Simulation summary

formula & symmetry & system & theory & result & experimental value \\
\hline
cobalt phosphosulfide (CoPS) & P21/c & non-spin-polarized & r2SCAN & bulk modulus K 156 GPa & - \\
MoBeB (molybdenum beryllium boride) & P-6m2 & - & r2SCAN & rigidity modulus 212.3 GPa; Young's modulus of elasticity 502 GPa & - \\
ClO2F & Cm & - & r²SCAN+rVV10 & volume per atom 16.6 Å³ per atom & - \\
CsCoO2 & C2 & - & r²SCAN linear response, Monte Carlo & Néel temperature from linear-response theory 475 K & CsCoO2 (Cmce): Néel temperature 423.7 K (by muon-spin relaxation) \\
calcium metatantalate (CaTa2O6) & P2/c & - & r2SCAN & volume per atom 13.0 Å³ per atom & CaTa2O6 (Pnma): volume 12.41 Å³/atom (diffraction) \\
(C3H7N)(C2N2S4) & P1 & - & r²SCAN+D4 & magnetic moment per atom 0.00 μB per atom & - \\
bromine monofluoride (BrF) & P1 & - & r²SCAN+rVV10 & magnetic moment per atom 0.00 μB per atom & - \\
Mn4Fe2Si3 (manganese iron silicide) & Amm2 & - & r2SCAN & calculated density 6.15 g/cc; energy relative to the most stable decomposition products 25 meV atom⁻¹; cohesion energy 4.35 eV/atom; DOS at EF 0.55 per eV per atom & - \\
Cu2AsO4 & I-42m & - & r2SCAN & calculated density 5.08 g/cc; energy relative to the most stable decomposition products 41 meV atom⁻¹; cohesion energy 4.11 eV/atom; DOS at EF 0.25 per eV per atom & - \\
SrRh2Ge2 (strontium rhodium germanide) & P4/nmm & - & r2SCAN & theoretical band gap Eg 0.00 eV & - \\
Cs3FeO(PO4) & Cc & - & r²SCAN+U & heat of formation -2.10 eV/atom & - \\
CsLiSO4 & P63 & - & r2SCAN & volume per atom 16.4 Å³ per atom & CsLiSO4 (Pnma): volume 16.25 Å³/atom (diffraction) \\
Sr2PI & R-3m & - & r²SCAN+rVV10 & theoretical smallest valence-to-conduction band separation at the same k-point 1.92 eV & - \\
barium azide (Ba(N3)2) & P21/m & - & r2SCAN & calculated density 3.23 g/cc; cohesion energy 4.63 eV/atom & density 3.22 g/cm³ \\
Eu2MoO4S2 & I-42m & - & the Hubbard-I limit (on PBEsol, with multiplets scaled to measurement) & charge transfer energy ΔCT from the occupied bands to the 4f shell 0.80 eV; mean lanthanide oxidation state in the Hubbard-I limit 3 & - \\
Fe7Be2 intermetallic & R-3 & - & r2SCAN & maximum on-site magnetic moment 2.71 μB; net magnetization 1.99 T; modulus of the electron spin polarization P(EF) 32 %; energy gain of the FM state over the most stable alternative spin configuration 140 meV per magnetic atom & - \\